* LaCo2AsN (space group Cmcm), (100) surface, 5.6 Å film: WC calculated VBM–CBM gap 0.0 eV [expt.: bulk LaCo2AsN (Cmcm): band gap 0 eV (metallic, no gap)]
* (10-10)-oriented Pt5Ni surface (space group P-62m, no. 189), 4.1 Å thick film: HISS calculated VBM–CBM gap 0.0 eV
* Au3Ag2 (space group I4/mmm, no. 139): r²SCAN calculated VBM–CBM gap 0.0 eV
* Li3SbS4 (space group Pmn21): PBEsol calculated VBM–CBM gap 2.1 eV
* BaInSb (space group Pnma, no. 62): r2SCAN+D3(BJ)-ATM calculated VBM–CBM gap 0.0 eV
* Ni3Sb (space group I4/mmm), (100) surface, 5.5 Å film: HSE06 calculated VBM–CBM gap 0.0 eV
* (100)-oriented Nb8Ni surface (space group I4/mmm, no. 139), 9.6 Å thick film: HSE06 calculated VBM–CBM gap 0.0 eV
* GeBi2Te4 (space group C2/m, no. 12): HSE06 calculated VBM–CBM gap 1.0 eV [expt.: GeBi2Te4 (R-3m): band gap 0.2 eV (0 K)]
* Ba4Hf2ZrTiS12 (space group I4mm): GW (G0W0@r2SCAN) calculated VBM–CBM gap 1.3 eV
* Hf2Ni2BiSb (space group C2/m, no. 12): r2SCAN+D3(BJ) calculated VBM–CBM gap 0.0 eV
* Pd3CuO (space group Pm-3m, no. 221): HSE06 calculated VBM–CBM gap 0.0 eV
* (100)-oriented FePd2Ni6 surface (space group C2/m, no. 12), 10.2 Å thick film: r²SCAN calculated VBM–CBM gap 0.0 eV
* tetragonal zircon BiVO4 (space group I41/amd), (100) surface, 11.0 Å film: HISS+SOC calculated VBM–CBM gap 4.0 eV
* Au4Ag4GaSn (space group C2, no. 5): HSE06 calculated VBM–CBM gap 0.0 eV
* Ni2AgIn2, thin (0001)-oriented layer, thickness t ≈ 10 Å (ordered-cell indices), Bi substitution at the outermost In sites: optPBE-vdW calculated VBM–CBM gap 0.0 eV
* (010)-oriented K2PbSeTe surface (space group P2_1/m, no. 11), 11.3 Å thick film: TASK calculated VBM–CBM gap 2.0 eV
* (100)-oriented CdC4N2H4Cl2 surface (space group C2/m, no. 12), 11.5 Å thick film: r²SCAN calculated VBM–CBM gap 2.7 eV
* (10-11)-oriented Sb3Te2 surface (space group R-3m, no. 166), 10.9 Å thick film: r²SCAN calculated VBM–CBM gap 0.0 eV
* LuCoH3 (space group Cmcm, no. 63): PBEsol calculated VBM–CBM gap 0.0 eV
* (100)-oriented TaNiGe surface (space group Pnma, no. 62), 6.2 Å thick film: HSE06 calculated VBM–CBM gap 0.0 eV
* Mg5ZnS5Se (space group R3, no. 146): HSE06 calculated VBM–CBM gap 4.0 eV
* Na3AgAl2B2S8 (space group C2, no. 5): HSE06 calculated VBM–CBM gap 3.8 eV
* Pd6Pt2Zn3Cd (space group I4mm): r²SCAN calculated VBM–CBM gap 0.0 eV
* (001)-oriented Ir2Rh surface (space group Immm, no. 71), 16.2 Å thick film: r²SCAN calculated VBM–CBM gap 0.0 eV
* AlSiO3, thin (10-10)-oriented layer, thickness t ≈ 8 Å (ordered-cell indices), Te substitution at the outermost O sites: HSE06 calculated VBM–CBM gap 1.4 eV
* Ti2CrCN2 (space group Immm, no. 71): HISS calculated VBM–CBM gap 0.0 eV
* UNi2P2 (space group I4/mmm, no. 139): HSE06 calculated VBM–CBM gap 0.0 eV
* (110)-oriented half-Heusler HoAuPb surface, 4.8 Å thick film: PBEsol calculated VBM–CBM gap 0.0 eV
* (010)-oriented Co3Pt3Ni2 surface (space group Immm, no. 71), 9.3 Å thick film: HSE06 calculated VBM–CBM gap 0.0 eV
* MgTiCuIn, thin (110)-oriented layer, t ≈ 11 Å, outermost In atoms replaced with Al: PBEsol+DMFT calculated VBM–CBM gap 0.0 eV
* Cs2Se, thin (010)-oriented layer, t ≈ 10 Å, outermost Cs atoms replaced with K: HSE06 calculated VBM–CBM gap 2.6 eV
* (101)-oriented Rb2PdBr4Cl2 surface (space group I4/mmm, no. 139), 5.9 Å thick film: r2SCAN+rVV10 calculated VBM–CBM gap 1.1 eV